{"compound": "niobium diarsenide (NbAs2)", "space_group": "C2/m", "system": "+1.2% biaxial strain parallel to (001)", "method": "PBE0", "remark": "doubtful", "theoretical E_g (direct) [eV]": 0.673}
{"compound": "2H-niobium(IV) sulfide", "system": "+1.5% biaxial strain parallel to (0001)", "method": "r²SCAN+D3(BJ)", "lattice parameter a [Å]": 3.381, "c lattice constant [Å]": 11.85, "density ρ [g/cc]": 4.448, "mean NN distance [Å]": 2.482, "smallest first-neighbour distance of sulfur [Å]": 2.482, "maximum distance from S to its first-shell neighbors [Å]": 2.482, "measured": "unstrained NbS2 (2H, P63/mmc): a = 3.31, c = 11.89 Å (diffraction); unstrained NbS2 (hexagonal, P63/mmc): density 4.41 g/cm³"}